First-principles data

r²SCAN+rVV10 gives La3Si6N11 (P4bm) a ΔH_f of -1.59 eV/atom.

r²SCAN+rVV10 predicts that TlNdTe4 (P4/nbm) has a ΔH_f of -0.86 eV/atom.

r²SCAN+rVV10 gives Ca2LaTaO6 (Pc) a ΔH_f of -3.50 eV/atom.

DFT (r2SCAN) predicts that LuMoO4 (P-1) has a ΔH_f of -2.83 eV/atom.

hybrid DFT (HSE06) gives orthorhombic Sr2Si a ΔH_f of -0.40 eV/atom. Experiment gives Sr2Si (Pnma) a formation enthalpy of -119.1 kJ/mol, or -0.4115 eV/atom (powder, 298 K, Knudsen effusion mass spectrometry and weight loss).

DFT (r2SCAN) predicts that Zr12Si3O28(PO4)Cl (C2) (spin polarization neglected) has a ΔH_f of -3.33 eV/atom.

r²SCAN+rVV10 predicts that BaCaCu (Cmcm) has a ΔH_f of -0.02 eV/atom.

DFT (r2SCAN) predicts that LaGaTeO6 (P312) has a ΔH_f of -2.24 eV/atom.

r²SCAN+rVV10 predicts that MgCr2Se4 (Fd-3m) has a ΔH_f of -1.02 eV/atom.

DFT (r2SCAN) gives HfWO4 (Cmmm) a ΔH_f of -2.78 eV/atom.

r²SCAN+rVV10 predicts that La2Ni2Ag (Cmmm) has a ΔH_f of -0.28 eV/atom.

DFT (r2SCAN) predicts that B2 NiZn has a ΔH_f of -0.24 eV/atom.